Calculated properties

NbV3O10 (space group P4) / Meep, on r2SCAN+U with the gap of HSE06 / ER of the wire-grid polarizer (WGP) at 248 nm: 42.8 dB / transmission of the wire grid at 248 nm: 40 %
Mg2B (space group P-3m1) / r²SCAN / shear modulus: 45 GPa / E: 112 GPa
rhombohedral LuAgMgTe₃ (space group R3m) / r²SCAN / formation energy from the elements: -1.0 eV/atom
tetragonal Ca₂AlO₄ (space group I4/mmm) / r²SCAN / shear modulus: 67 GPa / E: 175 GPa
monoclinic MoTeSe (space group Pm) / r2SCAN+rVV10 / formation energy from the elements: -0.5 eV/atom
Pt3Cu2ZnH2 (space group P-3m1) / r²SCAN / volume: 11 Å^3/atom
Rb2Au5In8 (space group P-3m1) / GGA-PBEsol / resistivity of a square wire of width 8 nm at 300 K, including spin-orbit coupling: 37.1 uOhm cm
cubic MgCo₂S₄(311) surface (space group Fd-3m), spin-unpolarized / r²SCAN / surface energy: 0.9 J/m^2
rhombohedral Sb₂Se₃ (space group R-3m) / r2SCAN+rVV10 / volume: 27 Å^3/atom [experiment: Sb2Se3 (Pnma): volume = 27.09 Å³/atom (diffraction)]
Li4Cu2TaVS8 (space group P-4m2) / r²SCAN / bulk elastic modulus: 18 GPa
Th2Bi3Te (space group P4mm) / r2SCAN+rVV10 / calculated density: 10.70 g/cc / energy relative to the most stable decomposition products: -27 meV/atom / cohesive energy per atom: 4.68 eV/atom / density of states at the Fermi energy: 0.31 per eV per atom
rhombohedral Pb₂TeSe (space group R-3m), temperature: 300 / Boltzmann equation in r2SCAN+rVV10 / lattice thermal conductivity (κxx + κyy + κzz)/3 at 300 K (r2SCAN, BTE): 1.17 W m-1 K-1 / 300 K lattice thermal conductivity (LTC) in the lowest-κ direction from r2SCAN Boltzmann transport calculations: 1.12 W m-1 K-1 / κph anisotropy ratio (max/min, 300 K, r2SCAN-BTE): 1.13 / average phonon linewidth-to-frequency ratio at 300 K from the Boltzmann transport equation with r2SCAN: 7.94 % / r2SCAN BTE coherent share of κ_lat at 300 K: 18.49 % [experiment: PbTe0.5Se0.5 (alloy, Fm-3m): thermal conductivity = 0.88 W/(m K) (295 K, less the electrons' part)]
tetragonal Y₂Au₆In (space group I4/mmm) / r²SCAN / calculated density: 13.31 g/cc / energy relative to the most stable decomposition products: 65 meV/atom / cohesive energy per atom: 4.10 eV/atom / density of states at the Fermi energy: 0.34 per eV per atom
rhombohedral Sc₆ZrN₇ (space group R-3m) / r²SCAN / r2SCAN resistivity of a square wire of width 8 nm at 300 K: 49.8 uOhm cm
scheelite-type RbOsO₄ / r²SCAN / highest magnetic moment on any atom: 0.30 Bohr magnetons / magnetization: 0.00 T / energy change from FM to the most stable non-FM ordering: -8 meV per magnetic atom
tetragonal Co₃Ni₄Zn (space group I4/mmm) / r²SCAN / formation energy from the elements: 0.0 eV/atom
orthorhombic Cd₉Ga₄Te₁₁(134) surface (space group Pmm2) / r2SCAN+rVV10 / surface energy: 0.4 J/m^2
orthorhombic Mg₄Te₃S (space group Pmm2) / r2SCAN+rVV10 / bulk elastic modulus: 43 GPa
hexagonal AlTaN₂ (space group P6₃/mmc), temperature: 300 / r²SCAN / c-axis phonon thermal conductivity κph at T = 300 K (Boltzmann transport equation, r²SCAN meta-GGA): 35.07 W m-1 K-1
orthorhombic K₂Cd₃Te₄ (space group Pnma) / HSE / theoretical Eg^dir: 2.36 eV
C40 TiSi₂(0001) surface / r²SCAN / surface energy: 1.9 J/m^2
hexagonal BaSi₂ (space group P6/mmm) / r2SCAN, from the Fermi surface / average Drude plasma frequency: 5.32 eV
monoclinic W₂TeSeS₂ (space group Pm), temperature: 300 / r2SCAN+rVV10 / highest principal lattice thermal conductivity (LTC) at 300 K from an r2SCAN phonon BTE calculation: 53.13 W m-1 K-1 / Tr(κL)/3 of the isotopically pure material at 300 K (BTE, r2SCAN functional): 33.93 W m-1 K-1 / four-phonon (4ph) share of scattering among the phonons responsible for heat transport at 300 K from the Peierls–Boltzmann equation in r2SCAN: 2.1 % / phonon mean-free-path at a normalised accumulated thermal conductivity of 0.5 at 300 K (Peierls–Boltzmann equation, r²SCAN): 171.3 nm / BTE-calculated LTC along the a axis at 300 K using r2SCAN: 40.92 W m-1 K-1 / component of the lattice thermal conductivity tensor along b at 300 K (DFT-r2SCAN, BTE): 53.13 W m-1 K-1
CuScS2 (space group P3m1) / r2SCAN+rVV10 / volume: 18 Å^3/atom [experiment: volume = 18.40 Å³/atom (diffraction)]